PBE run on tetragonal sodium niobate (P4/mbm, tetragonal), +2% biaxial strain in the (110) plane finished: a = 5.586 Å, unit cell dimension c = 4.062 Å, volumetric mass density = 4.296 g/cm^3, mean nearest-neighbor separation = 2.126 Å, shortest Na nearest-neighbour distance = 2.612 Å, longest Na–X distance (X = first-shell neighbor) = 3.086 Å [observed: unstrained NaNbO3 (lueshite, Pbcm): density 4.575 g/cm³ (X-ray density); unstrained NaNbO3 (phase II, tetragonal, P4/mbm): a = 5.564, c = 3.943 Å (873 K)]
PBEsol run on HfTiVN3 (I4mm), +1% biaxial strain in the (001) plane finished: a = 3.062 Å, unit cell dimension c = 12.86 Å, volumetric mass density = 8.799 g/cm^3, mean nearest-neighbor separation = 2.052 Å, shortest Ti nearest-neighbour distance = 1.990 Å, longest Ti–X distance (X = first-shell neighbor) = 2.273 Å
r2SCAN+D3(BJ) run on 1T-TiTe2 (P-3m1), -2.4% biaxial strain in the (0001) plane finished: a = 3.688 Å, unit cell dimension c = 6.694 Å, volumetric mass density = 6.382 g/cm^3, mean nearest-neighbor separation = 2.747 Å, shortest Ti nearest-neighbour distance = 2.747 Å, longest Ti–X distance (X = first-shell neighbor) = 2.747 Å [observed: unstrained TiTe2 (CdI2 type (C6), P-3m1): a = 3.77, c = 6.51 Å; unstrained TiTe2 (hexagonal, P-3m1): density 6.34 g/cm³]
PBE run on MgZnO2 (P4/mmm, tetragonal), -2.4% uniaxial strain along [110] finished: a = 3.017 Å, unit cell dimension c = 4.324 Å, volumetric mass density = 5.135 g/cm^3, mean nearest-neighbor separation = 2.098 Å, shortest Zn nearest-neighbour distance = 2.098 Å, longest Zn–X distance (X = first-shell neighbor) = 2.169 Å
r2SCAN+D3(BJ) run on CdGa2As2 (Cmmm) finished: a = 3.786 Å, b = 19.50 Å, unit cell dimension c = 2.731 Å, volumetric mass density = 6.616 g/cm^3, mean nearest-neighbor separation = 2.619 Å, shortest Ga nearest-neighbour distance = 2.591 Å
PBEsol run on Fe2PtNi5 (Cmmm, orthorhombic) finished: a = 7.141 Å, b = 7.144 Å, unit cell dimension c = 3.544 Å, volumetric mass density = 11.03 g/cm^3, mean nearest-neighbor separation = 2.468 Å
PBE run on 10H-SiC (P3m1) finished: a = 3.094 Å, unit cell dimension c = 25.31 Å, volumetric mass density = 3.172 g/cm^3, mean nearest-neighbor separation = 1.895 Å [observed: a = 3.08, c = 25.18 Å (10H); SiC (α, P63mc): density 3.17 g/cm³ (ceramic, sintered with B and Al additions, about 99% dense)]
LDA run on AgGaOTe (R3m, rhombohedral) finished: a = 3.096 Å, unit cell dimension c = 25.75 Å, volumetric mass density = 7.485 g/cm^3, mean nearest-neighbor separation = 2.498 Å, shortest Ag nearest-neighbour distance = 3.096 Å
PBE run on Ga2AlPAs2 (I-4m2, tetragonal), +1% biaxial strain in the (001) plane finished: a = 4.045 Å, unit cell dimension c = 16.82 Å, volumetric mass density = 4.190 g/cm^3, mean nearest-neighbor separation = 2.449 Å, shortest P nearest-neighbour distance = 2.423 Å, longest P–X distance (X = first-shell neighbor) = 2.423 Å
PBE+D3(BJ) run on indium monotelluride (C2/m, monoclinic) finished: a = 12.38 Å, b = 4.455 Å, unit cell dimension c = 4.714 Å, volumetric mass density = 6.593 g/cm^3, mean nearest-neighbor separation = 2.880 Å, conventional unit cell angle β = 110.1 degrees [observed: InTe (tetragonal, I4/mcm): density 6.29 g/cm³]
PBE run on W3Mo5N8 (Cm, monoclinic), +1.5% uniaxial strain along [001] finished: a = 9.904 Å, b = 5.717 Å, unit cell dimension c = 5.793 Å, volumetric mass density = 11.58 g/cm^3, mean nearest-neighbor separation = 2.167 Å, shortest Mo nearest-neighbour distance = 2.149 Å
PBEsol run on lithium hexafluoroarsenate (R-3, rhombohedral) (remark: doubtful) finished: a = 5.021 Å [observed: a = 5.016, c = 13.028 Å (powder XRD)]
PBE run on Pt3PdSi4 (Pm, monoclinic), +2% uniaxial strain along [100] finished: a = 5.760 Å, b = 3.563 Å, unit cell dimension c = 6.008 Å, volumetric mass density = 10.83 g/cm^3, mean nearest-neighbor separation = 2.449 Å, shortest Si nearest-neighbour distance = 2.439 Å
PBE run on Mg3Zn5SSe7 (Pm), -3% biaxial strain in the (010) plane finished: a = 7.958 Å, b = 4.203 Å, unit cell dimension c = 11.92 Å, volumetric mass density = 4.349 g/cm^3, mean nearest-neighbor separation = 2.438 Å, shortest Se nearest-neighbour distance = 2.436 Å
PBEsol run on PbSn2Se3 (P-3m1, trigonal), -1.5% uniaxial strain along [0001] finished: a = 4.260 Å, unit cell dimension c = 10.25 Å, volumetric mass density = 7.024 g/cm^3, mean nearest-neighbor separation = 2.984 Å, shortest Se nearest-neighbour distance = 2.972 Å, longest Se–X distance (X = first-shell neighbor) = 3.038 Å
PBEsol run on chalcopyrite copper gallium diselenide, -0.5% uniaxial strain along [110] finished: a = 5.556 Å, unit cell dimension c = 11.11 Å, volumetric mass density = 5.642 g/cm^3, mean nearest-neighbor separation = 2.391 Å, shortest Ga nearest-neighbour distance = 2.431 Å, longest Ga–X distance (X = first-shell neighbor) = 2.434 Å [observed: unstrained CuGaSe2 (I-42d): a = 5.61 Å (298 K); unstrained CuGaSe2 (chalcopyrite, I-42d): density 5.56 g/cm³]